Computed values

| compound | symmetry | system | functional | remark | average volume per atom [Å³/atom] | measured |
|---|---|---|---|---|---|---|
| B6V5 | Cmmm | +2.4% biaxial strain in the (001) plane | GGA-PBEsol | - | 8.8 | - |
| MnPt2Sc | P4/mmm | -2.4% biaxial strain in the (001) plane | WC | - | 15.1 | - |
| Fe4MoTa | P-3m1 | +1.2% biaxial strain in the (0001) plane | GGA-PBEsol | doubtful | 12.2 | - |
| Mg2NaAlTe4 | I-42m | - | HSE | - | 34.0 | - |
| Nb4Ru4CN3 | Pmm2 | - | GGA-PBEsol | - | 11.8 | - |
| C3Lu2Mo2 | C2/m | -1.5% biaxial strain in the (001) plane | PET-OMat-S (machine-learned potential) | - | 13.9 | - |
| La4Pd3Rh | Cm | Cm order | r²SCAN | - | 25.1 | - |
| Co2In3Ni | P4/mmm | - | PET-OMat-S (machine-learned potential) | - | 15.4 | - |
| CaRhO6Br | P312 | - | GGA-PBEsol | - | 12.5 | - |
| C5H4Br2OS2 | C2/c | at 2 GPa | HSE06+D3(BJ) | - | 13.2 | C5H4Br2OS2 (C2/c) at ambient pressure: volume 15.00 Å³/atom (100 K, diffraction) |
| C5Nb2Ta2 | Cm | -1.2% biaxial strain in the (001) plane | r²SCAN | - | 11.9 | - |
| AlLaPd | C2/m | - | r²SCAN | - | 23.3 | - |
| VO | F-43m | - | N12 | not the ground state; doubtful | 11.3 | VO (Fm-3m): volume 8.57 Å³/atom (diffraction) |
| Cd3MgSe4 | C2/m | - | CHGNet 0.3.0 (machine-learned potential) | - | 23.5 | - |
| InS3SbSe | P1 | - | PET-OMat-S (machine-learned potential) | - | 31.8 | - |
| Rb2PdPtO4 | Amm2 | -2.4% biaxial strain in the (100) plane | GGA-PBEsol | - | 20.5 | - |